Computed values

| Compound | Space group | System | Method | Result | observed |
|---|---|---|---|---|---|
| 2H-WSSe | No. 186 | - | GFN1-xTB (tight binding) | harmonic mean of the directional hole effective masses 0.698 m₀ | - |
| CuIn | No. 187 | - | GGA-PBEsol | mean atomic volume 17 Å3/atom | - |
| RbYAl8 | No. 12 | fixed KYAl8 cell | GGA-PBE | DOS near EF (about ±0.2 eV) 0.268 states/eV per atom | - |
| Mg3Pt3As4 | No. 215 | - | MS2 | DOS near EF (about ±0.2 eV) 0.501 states/eV per atom | - |
| BaReO3 | No. 194 | - | GGA-PBE | mean atomic volume 15 Å3/atom | - |
| α-Si3N4 | No. 159 | under uniaxial strain of -1.5% in the [0001] direction, other dimensions fixed | PW91 | calculated minimum direct band gap 4.550 eV | unstrained Si3N4 (P31c): optical gap = 5.6 eV (powder, diffuse reflectance edge) |
| NaLiV2O6 | C2/c | - | GGA-PBEsol | minimum distance from V to its nearest neighbors 1.650 Å; longest V–neighbour distance in the first coordination sphere 1.790 Å | - |
| pyrochlore Y2Ge2O7 | Fd-3m | +2.4% uniaxial strain along [111] | HSE06@PBE | calculated minimum direct band gap 5.021 eV | - |